Calculated properties

## Ba<sub>2</sub>Ag<sub>2</sub>Bi<sub>2</sub>Se<sub>5</sub>S (Pm, #6)
DFT (r2SCAN) results
volume: 28.8 Å^3/atom

## SnO2 (Ama2)
DFT (PBEsol) results
min. optical phonon freq. at Γ (imag. as negative): 13.26 cm^-1

## Y<sub>5</sub>SbP<sub>4</sub> (Immm, #71)
hybrid DFT (HSE06) results
volume: 24.1 Å^3/atom

## Na<sub>2</sub>SrSiO<sub>4</sub> (I-42m, #121)
AM05 results
remark: doubtful: it includes the strain energy of another functional's geometry
formation energy from the elements: -2.40 eV per atom

## Zr2Co (I4/mcm)
HLE17 results
electronic density of states near the Fermi level (within about 0.4 eV): 1.210 states/eV per atom

## 1T-SnSe<sub>2</sub> (P-3m1, #164)
HSE06+D3 results
remark: without LO-TO splitting
highest optical phonon frequency at Γ: 258 cm^-1

## Ag<sub>4</sub>Cu<sub>2</sub>Ga (I4/mmm, #139)
PET-OMat-S (machine-learned potential) results
VRH shear modulus G: 20.62 GPa
modulus of elasticity (Hill average): 57.37 GPa
elastic stiffness constant C<sub>11</sub>: 113.8 GPa
elastic stiffness constant C<sub>12</sub>: 67.99 GPa
elastic stiffness constant C<sub>13</sub>: 85.51 GPa
elastic stiffness constant C<sub>33</sub>: 87.98 GPa

## Ti<sub>3</sub>Ir<sub>2</sub>NiGa<sub>2</sub>Al (Amm2, #38)
DFT (r2SCAN) results
calculated density: 9.527 g/cm3
mean NN distance: 2.541 Å
lattice parameter a: 3.006 Å
cell length b: 12.35 Å
c-axis lattice parameter: 7.075 Å
avg. NN distance at the Ni site (11 neighbors): 2.617 Å

## PdNb<sub>2</sub>S<sub>4</sub>Se<sub>2</sub> (C2/m, #12)
r2SCAN+D3(BJ) results
volume: 20.1 Å^3/atom

## Cu<sub>2</sub>As (Fm-3m, #225)
HSE12 results
volume: 15.3 Å^3/atom
observed: Cu2As (P4/nmm): volume 14.21 Å³/atom (diffraction)

## Ti<sub>5</sub>Ru (Cmmm, #65)
MACE-MPA-0 (machine-learned potential) results
min. optical phonon freq. at Γ (imag. as negative): 108.8 cm^-1

## chalcostibite CuSbS<sub>2</sub> (Pnma, #62), +1% axial strain along [001] at fixed cross-section
DD-RSH-CAM results
calculated direct gap E<sub>g</sub>,dir: 1.695 eV
observed: unstrained CuSbS2 (Pnma): smallest direct gap 1.45 eV (powder, diffuse reflectance)